DFT results

formula; symmetry; case; theory; remark; result; lab value
tetragonal SrSnO3; -; -; DFT-r2SCAN; -; "density 6.342 g/cm³; mean distance to the nearest neighbour 2.165 Å; lattice constant a 5.685 Å; lattice constant c 8.240 Å; shortest distance from Sn to another atom 2.053 Å"; SrSnO3 (perovskite, Pnma): density = 6.434 g/cm³ (from unit-cell volume)
HfIn3N4; Pm-3m; -; DFT-PBEsol; -; "density 9.493 g/cm³; mean distance to the nearest neighbour 2.331 Å; lattice constant a 4.661 Å; mean distance from the In site to its 6 nearest neighbours 2.331 Å"; -
Ga4P3F3; C2; -; DFT-PBE; -; "density 4.029 g/cm³; mean distance to the nearest neighbour 2.098 Å; lattice constant a 11.17 Å; lattice constant b 5.819 Å; lattice constant c 6.031 Å; β of the conventional cell 115.6 °"; -
L21 MoCo2Si; -; -; DFT-PBEsol; -; "density 8.464 g/cm³; mean distance to the nearest neighbour 2.489 Å; lattice constant a 5.747 Å; mean distance from the Mo site to its 8 nearest neighbours 2.489 Å"; -
Sc2Hf2Al3; P6/mmm; -; DFT-PBEsol; -; "density 6.513 g/cm³; mean distance to the nearest neighbour 2.803 Å; lattice constant a 5.381 Å; lattice constant c 5.368 Å; mean distance from the Hf site to its 8 nearest neighbours 2.928 Å"; -
Sc2GaAl3N6; Cm; -; DFT-PBEsol; -; "density 3.840 g/cm³; mean distance to the nearest neighbour 1.929 Å; lattice constant a 11.52 Å; lattice constant b 3.254 Å; lattice constant c 7.638 Å; β of the conventional cell 101.3 °"; -
Sc2YAlN4; Cm; -; DFT-PBE; -; "density 4.626 g/cm³; mean distance to the nearest neighbour 2.150 Å; lattice constant a 10.55 Å; lattice constant b 3.175 Å; lattice constant c 5.672 Å; β of the conventional cell 98.30 °"; -
Zn2AsF; R3m; at 15 GPa; DFT-PBEsol; -; "density 7.422 g/cm³; mean distance to the nearest neighbour 2.215 Å; shortest distance from As to its first shell of neighbours 2.483 Å; longest distance from As to its first shell of neighbours 2.577 Å; change in volume -22.43 %"; -
Li2GeMoSe6; R-3; -; DFT-r2SCAN; -; "density 5.283 g/cm³; mean distance to the nearest neighbour 2.532 Å; lattice constant a 6.494 Å; lattice constant c 16.94 Å; mean distance from the Se site to its 3 nearest neighbours 2.557 Å"; -
Ti3Ta2Rh4Cu; P4mm; -; DFT-PBEsol; -; "density 11.09 g/cm³; mean distance to the nearest neighbour 2.675 Å; lattice constant a 2.883 Å; lattice constant c 17.66 Å; mean distance from the Rh site to its first shell of neighbours 2.814 Å"; -
CuAu-ordered Ga0.5In0.5Sb; P-4m2; -; DFT-PBEsol; -; "density 5.651 g/cm³; mean distance to the nearest neighbour 2.704 Å; lattice constant a 4.459 Å; lattice constant c 6.328 Å; mean distance from the In site to its 4 nearest neighbours 2.797 Å"; -
ordered CoGe0.5Si0.5; P21; -; DFT-PBEsol; -; "density 8.084 g/cm³; mean distance to the nearest neighbour 2.320 Å; lattice constant a 4.474 Å; lattice constant b 4.476 Å; lattice constant c 4.485 Å; β of the conventional cell 90.55 °"; -
Gd2Sn2O7; Fd-3m; -3% biaxial strain in the (001) plane; DFT-PBE; -; "density 7.740 g/cm³; mean distance to the nearest neighbour 2.115 Å; shortest distance from Sn to its first shell of neighbours 2.050 Å; longest distance from Sn to its first shell of neighbours 2.069 Å; strain normal to the (001) plane 2.185 %"; -
hexagonal GaP; -; -; DFT-PBE; -; "density 4.012 g/cm³; mean distance to the nearest neighbour 2.381 Å; lattice constant a 3.880 Å; lattice constant c 6.393 Å; mean distance from the Ga site to its 4 nearest neighbours 2.383 Å"; "GaP (P63mc): a = 3.839, c = 6.34 Å (nanostructure, powder X-ray diffraction); GaP (cubic -43m, F-43m): density = 4130 kg/m³, or 4.13 g/cm³"
NbSSe; P-3m1; -; PBE+D3(BJ); -; "density 5.871 g/cm³; mean distance to the nearest neighbour 2.527 Å; lattice constant a 3.357 Å; lattice constant c 23.64 Å"; -
Ga2O3; R3m; -; DFT-r2SCAN; -; "density 6.109 g/cm³; mean distance to the nearest neighbour 1.941 Å; lattice constant a 3.140 Å; lattice constant c 17.89 Å; mean distance from the Ga site to its first shell of neighbours 1.982 Å"; Ga2O3 (α (corundum type), R-3c): density = 6.4762 g/cm³ (297 K, X-ray density)
Sr2ZrTiO6; P4mm; -; DFT-PBE; -; "density 5.056 g/cm³; mean distance to the nearest neighbour 2.118 Å; lattice constant a 4.044 Å; lattice constant c 8.241 Å; shortest distance from Ti to another atom 1.827 Å"; -
ordered Cd0.8Zn0.2O; R-3m; -; DFT-PBEsol; -; "density 8.000 g/cm³; mean distance to the nearest neighbour 2.295 Å; lattice constant a 3.260 Å; lattice constant c 40.27 Å; mean distance from the Cd site to its 6 nearest neighbours 2.343 Å"; -
TiSe2; P42/nmc; -; DFT-PBEsol; -; "density 5.537 g/cm³; mean distance to the nearest neighbour 2.546 Å; lattice constant a 4.403 Å; lattice constant c 6.368 Å; mean distance from the Ti site to its 8 nearest neighbours 2.729 Å"; TiSe2 (hexagonal, P-3m1): density = 5.26 g/cm³
TaVC2; P4/mmm; -; DFT-PBEsol; doubtful; density 10.63 g/cm³; -
Pb3GeO5; I4/mcm; -; DFT-PBEsol; -; "density 9.470 g/cm³; mean distance to the nearest neighbour 2.106 Å; lattice constant a 6.899 Å; lattice constant c 11.41 Å; mean distance from the Ge site to its 4 nearest neighbours 1.767 Å"; -
SnSe2O6; Pa-3; uniaxially strained by -1.5% along [001]; DFT-r2SCAN; -; "density 4.455 g/cm³; mean distance to the nearest neighbour 1.750 Å; shortest distance from O to its first shell of neighbours 1.712 Å; longest distance from O to its first shell of neighbours 1.714 Å; mean transverse strain 0.570 %"; unstrained SnSe2O6 (α, cubic, Pa-3): density = 4.534 g/cm³ (single crystal, calculated from X-ray cell)
LiFeS2; P-3m1; -; DFT (LDA); -; "density 3.933 g/cm³; mean distance to the nearest neighbour 2.315 Å; lattice constant a 3.341 Å; lattice constant c 5.542 Å; mean distance from the Fe site to its 6 nearest neighbours 2.248 Å"; -
NbSi5C6; P3m1; -; DFT-r2SCAN; -; "density 3.848 g/cm³; mean distance to the nearest neighbour 1.907 Å; lattice constant a 3.117 Å; lattice constant c 15.66 Å; mean distance from the Nb site to its 4 nearest neighbours 2.073 Å"; -
Cu3ZnO4; Cmmm; -; DFT-PBEsol; -; "density 7.130 g/cm³; mean distance to the nearest neighbour 2.037 Å; lattice constant a 6.026 Å; lattice constant b 8.252 Å; lattice constant c 2.997 Å; mean distance from the Cu site to its 6 nearest neighbours 2.107 Å"; -
TiW4Ru5; P4/mmm; -; DFT-r2SCAN; -; "density 14.53 g/cm³; mean distance to the nearest neighbour 2.690 Å; lattice constant a 2.871 Å; lattice constant c 17.87 Å; mean distance from the W site to its 14 nearest neighbours 2.899 Å"; -
ZrAlC2; P4/mmm; -; DFT-PBEsol; -; "density 5.135 g/cm³; mean distance to the nearest neighbour 2.214 Å; lattice constant a 3.223 Å; lattice constant c 4.428 Å; mean distance from the Zr site to its 6 nearest neighbours 2.257 Å"; -
K2MgMnF6; C2/m; -; DFT-PBE; -; "density 3.122 g/cm³; mean distance to the nearest neighbour 2.203 Å; lattice constant a 11.33 Å; lattice constant b 3.227 Å; lattice constant c 7.893 Å; β of the conventional cell 90.13 °"; -
WTiSe2Te2; P3m1; -; PBE+D3(BJ); -; "density 7.872 g/cm³; mean distance to the nearest neighbour 2.609 Å; lattice constant a 3.453 Å; lattice constant c 13.18 Å; mean distance from the Ti site to its 6 nearest neighbours 2.648 Å"; -
MgInAlO4; R3m; -; DFT-PBEsol; -; "density 4.872 g/cm³; mean distance to the nearest neighbour 1.944 Å; lattice constant a 3.285 Å; lattice constant c 25.17 Å; mean distance from the Mg site to its 4 nearest neighbours 1.968 Å"; -
TiNbGe2Si2; F222; -; DFT-r2SCAN; -; "density 6.261 g/cm³; mean distance to the nearest neighbour 2.586 Å; lattice constant a 4.895 Å; lattice constant b 8.496 Å; lattice constant c 8.730 Å; mean distance from the Nb site to its 10 nearest neighbours 2.747 Å"; -
ordered Ta0.25Nb0.75Sb; Pmm2; -; DFT-PBE; -; "density 9.174 g/cm³; mean distance to the nearest neighbour 2.804 Å; lattice constant a 3.729 Å; lattice constant b 3.752 Å; lattice constant c 12.25 Å; mean distance from the Sb site to its 6 nearest neighbours 2.813 Å"; -